DFT results

Task: estimate the r²SCAN result for MnP-type MoAs in Pnma (uniaxial [010] strain of +1.5%).
Answer: maximum first-shell bond length around arsenic 2.986 Å and mean transverse normal strain -0.399 %

Task: estimate the PET-OMAD-S (machine-learned potential) result for WZr$_{2}$Mo$_{2}$C$_{5}$ in R3m.
Answer: V/N 11.1 A^3/atom

Task: estimate the HSE12s result for Ta$_{2}$Nb$_{7}$ in C2/m (under 8 GPa).
Answer: calculated bandgap 0.00 eV

As measured, unstrained Nb3Au (Pm-3n) has a volume of 17.56 Å³/atom (diffraction).
Task: estimate the r²SCAN result for Nb3Au in Pm-3n (-3% biaxial strain in the (111) plane).
Answer: V/N 17.4 A^3/atom

Q: What does HISS give for TaMo6 in R-3m?
A: The calculated bandgap is 0.00 eV.

Task: estimate the GLLB-SC result for an isolated sheet of In$_{2}$Si$_{2}$P$_{3}$Br$_{3}$ (using the Al$_{2}$Si$_{2}$P$_{3}$Br$_{3}$ cell parameters).
Answer: calculated bandgap 2.42 eV

Task: estimate the r²SCAN result for CdC$_{2}$N$_{2}$S$_{2}$ in C2/c (using the CaC$_{2}$N$_{2}$S$_{2}$ cell parameters).
Answer: average nearest-neighbor distance 1.492 Å and mean bond length between the Cd site and its 4 nearest neighbours 2.498 Å

Task: estimate the r²SCAN+rVV10 result for Zn3CdSn2O6 in P4mm (remark: doubtful: the gap is so narrow that the bands may be crossed or inverted).
Answer: calculated bandgap 0.03 eV

Task: estimate the SevenNet-l3i5 (machine-learned potential) result for Nb4V2Mo3 in P-3m1 (+1% biaxial strain in the (0001) plane).
Answer: ΔE vs. the undeformed cell 1.374 meV atom⁻¹ and ⟨σ$_{∥}$⟩ (tension positive) 1.352 GPa

Q: What does vdW-DF-cx give for Ba$_{2}$SnSe$_{2}$S$_{2}$ in P2$_{1}$/m?
A: The electron band mass is 0.37 m_e.

Q: What does PET-OMAD-S (machine-learned potential) give for Sc$_{2}$Ni$_{2}$O$_{7}$ in Fd$\bar{3}$m?
A: The polycrystalline longitudinal sound velocity is 8.693 km s⁻¹, the polycrystalline transverse sound velocity is 4.908 km s⁻¹ and the Debye temperature Θ$_{D}$ from the average sound velocity is 767.1 K.

Task: estimate the PBEsol result for RhPt$_{3}$ in Pm$\bar{3}$m ((001) plane strained biaxially by +1.2%) (remark: without LO-TO splitting).
Answer: maximum zone-center phonon frequency (no LO-TO splitting) 208 cm⁻¹

Q: What does r²SCAN give for Ni$_{3}$Ga in I4/mmm?
A: The E$_{f}$ is -0.26 eV per atom.

Task: estimate the PBEsol result for TaMoAuAl$_{5}$ in Pmm2.
Answer: wavenumber of the lowest-lying optical phonon at the Brillouin zone centre (negative if imaginary) 87.17 cm⁻¹

Q: What does PBEsol give for CrTa$_{4}$NbB$_{6}$ in P2/m?
A: The bulk modulus K is 261 GPa.

Q: What does PBEsol give for Ni$_{5}$Si in P$\bar{6}$2m?
A: The electronic density of states near the Fermi level (within about 0.2 eV) is 1.236 states/eV per atom.

Q: What does MACE-MPA-0 (machine-learned potential) give for VMnFeZn in F$\bar{4}$3m?
A: The VRH shear modulus G is 59.65 GPa, the isotropic Young's modulus in the Voigt–Reuss–Hill (VRH) scheme is 157.2 GPa, the second-order elastic constant C$_{11}$ is 183.7 GPa, the second-order elastic constant C$_{12}$ is 123.9 GPa, the second-order elastic constant C$_{44}$ is 94.42 GPa and the VRH Poisson's ratio is 0.318.

When unstrained URh2Ge2 (phase not stated) is measured, the band gap is 0 eV (a metal, no gap).
Q: What does HSE12s give for URh2Ge2 in I4/mmm (+0.8% uniaxial strain parallel to [100])?
A: The calculated bandgap is 0.00 eV.

Q: What does PBE0 give for MgAlInHfO$_{6}$ in R3?
A: The calculated minimum direct energy gap is 6.172 eV.

Task: estimate the PBEsol result for KCNO in Pbcm (remark: without LO-TO splitting).
Answer: maximum zone-center phonon frequency (no LO-TO splitting) 2220 cm⁻¹

Task: estimate the EAM (force field) result for FeAg$_{8}$ in I4/mmm.
Answer: bulk modulus K 116 GPa

Q: What does TPSS give for CuSbAs in P2$_{1}$3 (under 1 GPa)?
A: The electronic density of states near the Fermi level (within about 0.4 eV) is 0.426 states/eV per atom.

Task: estimate the BEEF-vdW result for TaTiCo$_{6}$ in Pmm2 ((001) plane strained biaxially by +2%).
Answer: electronic density of states near the Fermi level (within about 0.2 eV) 1.167 states/eV per atom, spin polarization near E$_{F}$ -55.18 % and maximum spin magnetic moment on a single atom 0.961 μB

Q: What does HSE12s give for Fe$_{7}$Pd in I4/mmm?
A: The electronic density of states near the Fermi level (within about 0.2 eV) is 0.313 states/eV per atom, the spin polarization near E$_{F}$ is -26.55 % and the maximum spin magnetic moment on a single atom is 3.381 μB.

Task: estimate the HSE06 result for K$_{2}$BaSnI$_{6}$ in R3 (under 2 GPa).
Answer: calculated minimum direct energy gap 3.646 eV

Q: What does HSE06 give for ScTaP2 in P4/mmm?
A: The calculated bandgap is 0.00 eV.

Q: What does PBEsol give for Y5N in R-3m (-2.25% uniaxial strain along [1-100], other dimensions held)?
A: The calculated bandgap is 0.00 eV.

Q: What does HSE06 give for Mg$_{3}$LaSc$_{2}$ in P4/mmm?
A: The calculated bandgap is 0.00 eV.

Task: estimate the r²SCAN result for HfTa$_{2}$TiO$_{8}$ in P2/m (under 5 GPa).
Answer: net magnetic moment μ 0.16 μ_B/atom

Q: What does PBEsol give for ZrWMn$_{4}$ in F$\bar{4}$3m?
A: The electronic density of states near the Fermi level (within about 0.2 eV) is 1.662 states/eV per atom.

Q: What does SevenNet-0 (machine-learned potential) give for Ca4PbO5 in I4?
A: The V/N is 15.1 A^3/atom.

Q: What does PBEsol give for In2Al2P3Sb in R3m (-3% biaxial strain in the (11-20) plane)?
A: The V/N is 23.9 A^3/atom.